First-principles data

LiAlSi(001) (space group #129) (film thickness 6.6 Å) was studied in r²SCAN+D3(BJ), where its E_vac − E_CBM equals 3.16 eV.
A sheet of molybdenum(IV) selenide was studied in HSEsol, where its E_vac − E_CBM equals 3.69 eV.
Within GGA-PBE, CaZrNP(11-20) (space group #160) (film thickness 3.5 Å) is found to have an E_vac − E_CBM of 2.72 eV.
SiGe(100) (space group #51) (d_slab = 5.9 Å, hydrogen termination) was studied in GGA-PBE, where its E_vac − E_CBM equals 3.20 eV.
zinc-blende carborundum(110) (d_slab = 12.3 Å, hydrogen termination) was studied in GGA-PBEsol, where its E_vac − E_CBM equals 3.38 eV.
SrSnS3(010) (space group #62) (film thickness 3.9 Å) was studied in LDA, where its E_vac − E_CBM equals 4.28 eV.
A sheet of GeAs was studied in HSE06@PBE, where its E_vac − E_CBM equals 3.44 eV.
Within GGA-PBEsol, BAlP2(11-20) (space group #160) (film thickness 3.5 Å) is found to have an E_vac − E_CBM of 4.15 eV.
A sheet of Cd2PCl (space group #156) (1-layer-thick film) was studied in PBEsol+D3 (remark: doubtful), where its E_vac − E_CBM equals 4.17 eV.
Within GGA-PBEsol, zirconium titanate(100) (space group #12) (film thickness 15.2 Å) is found to have an E_vac − E_CBM of 4.09 eV.
BaGa2As2(010) (space group #14) (film thickness 20.2 Å) was studied in GGA-PBE, where its E_vac − E_CBM equals 3.55 eV.
A sheet of boron monophosphide (space group #194) (2-layer slab) was studied in LDA, where its E_vac − E_CBM equals 5.09 eV.
WTeO6(10-10) (space group #148) (film thickness 4.4 Å) was studied in r²SCAN, where its E_vac − E_CBM equals 7.60 eV.
The (11-20) surface of In2PAs (space group R3m) (6.4 Å film) was studied in HSE06, where its E_vac − E_CBM equals 4.27 eV.
Within MS2, GaAlP2(11-20) (space group #160) (film thickness 11.6 Å) is found to have an E_vac − E_CBM of 4.37 eV.
Experiment gives AlN (P63mc) an electron affinity of 1.9 eV. Within PBE+D3(BJ), w-aluminium nitride(10-10) (film thickness 21.4 Å) is found to have an E_vac − E_CBM of 2.75 eV.
Within GGA-PBE, a (10-11) film of CaZn2Sb2 (t ≈ 14 Å, outermost Zn atoms replaced with Cd) is found to have an E_vac − E_CBM of 3.51 eV.
In experiments on ZnSe (F-43m), the electron affinity is 4.09 eV (approximate value). The (10-10) surface of wurtzite ZnSe (space group P63mc) (3.4 Å film) was studied in rev-vdW-DF2, where its E_vac − E_CBM equals 3.60 eV.
Within LDA, a sheet of P-aurous bromide (2-layer slab) is found to have an E_vac − E_CBM of 3.66 eV.
Within LDA, yttrium oxytelluride(100) (space group #139) (film thickness 7.8 Å) is found to have an E_vac − E_CBM of 2.33 eV.
Within LDA, a sheet of hafnium trisulphide (space group #11) (1-layer-thick film) is found to have an E_vac − E_CBM of 5.17 eV.
When SnSe (orthorhombic (GeS-type, Pnma)) is measured, the electron affinity is 4.03 eV ((100) face, photoemission plus optical absorption). A sheet of α-stannous selenide (4-layer slab) was studied in HSE06@PBE, where its E_vac − E_CBM equals 3.51 eV.
Ga2PAs(11-20) (space group #156) (film thickness 7.9 Å) was studied in GGA-PBEsol, where its E_vac − E_CBM equals 3.87 eV.
Within PBE+D3(BJ), a sheet of SnGeS2Se2 (space group #10) (3-layer slab) is found to have an E_vac − E_CBM of 5.53 eV.
Within LDA, As2STe2(010) (space group #8) (film thickness 3.9 Å) is found to have an E_vac − E_CBM of 4.38 eV.
Experimentally, AlAs (F-43m) has an electron affinity of 3.5 eV (300 K). Within PBEsol+D3(BJ), the (110) surface of zinc-blende AlAs (space group F-43m) (4.1 Å film) is found to have an E_vac − E_CBM of 3.63 eV.
Within r²SCAN, MgZn2O3(010) (space group #44) (film thickness 4.8 Å) is found to have an E_vac − E_CBM of 3.71 eV.
Within RPBE, the (001) surface of BaSeS3 (space group P21/m) (20.4 Å film) is found to have an E_vac − E_CBM of 3.73 eV.
Within r²SCAN, Zn5S2Se2Te(010) (space group #44) (film thickness 4.0 Å) is found to have an E_vac − E_CBM of 3.05 eV.
The (11-20) surface of SnSi3 (space group R3m) (8.1 Å film, hydrogen-capped) was studied in RPBE, where its E_vac − E_CBM equals 3.39 eV.
silver indium ditelluride(11-20) (space group #160) (film thickness 9.2 Å) was studied in PW91, where its E_vac − E_CBM equals 4.36 eV.
Within HSE06, PbHfS3(010) (space group #62) (film thickness 7.6 Å) is found to have an E_vac − E_CBM of 4.11 eV.